Crystal, Space group, Case, lab value, Theory, Remark, Computed band gap [eV]
ordered Al₀.₂₅Ga₀.₇₅As, Cm, "Cm configuration, 46% heteroatomic pairs", "Al0.25Ga0.75As (alloy, F-43m): band gap 1.81 eV (film, 300 K, direct, reflectivity)", PBE+D3(BJ), -, 0.87
cinnabar-type HgSe, P3221, on the lattice of HgS, unstrained HgSe (F-43m): band gap 0.0 eV (zero-gap material), LDA (VWN), -, 0.44
tungsten zirconium titanium sulfide (WZrTiS₆), -, two-dimensional crystal, -, PBE+rVV10L, -, 0.00
ordered Co₂Hf₀.₅Zr₀.₅Si₂, Cmmm, at p = 2.5 GPa, -, PBE, -, 0.00
manganese monoselenide, -, two-dimensional crystal, -, PBE, not the ground state, 0.00
YSc2Al2N5, R3m, -, -, AM05, doubtful: the gap is so narrow that the bands may be crossed or inverted, 0.12
ilmenite zinc tin trioxide, -, -, "optical gap 3.7 eV (at an unstated temperature, by optical absorption)", mBJ, -, 3.34
scandium copper indium oxide (ScCu₂InO₄), P-3m1, "(0001) biaxial strain, ε = -3%", -, HSEsol, -, 1.95
MgFeF4, Cmmm, -2.25% uniaxial strain along [001], -, PBE+U, -, 3.24
barium difluoride, Fm-3m, constrained to the SrF₂ lattice, "unstrained BaF2 (cubic fluorite, Fm-3m): band gap 11.0 eV", HSE06, -, 9.46
rubidium lanthanum manganese arsenide (RbLaMn₄As₄), C2/m, -, -, WC, -, 0.00
intermetallic Fe₈PtNi₃, P-3m1, -, -, PBEsol, -, 0.00
hexagonal lanthanum tribromide, -, -, band gap 5.9 eV, PBE, -, 3.02
MgGePb₂N₄, Aem2, -, -, PBEsol, -, 0.00
intermetallic Hf₂CuAl₃, Cm, "(001) biaxial strain, ε = -1%", -, PBEsol, -, 0.00
lithium silver tantalum oxide (LiAgTa₂O₆), R3, -, -, HSE06@PBE, -, 4.17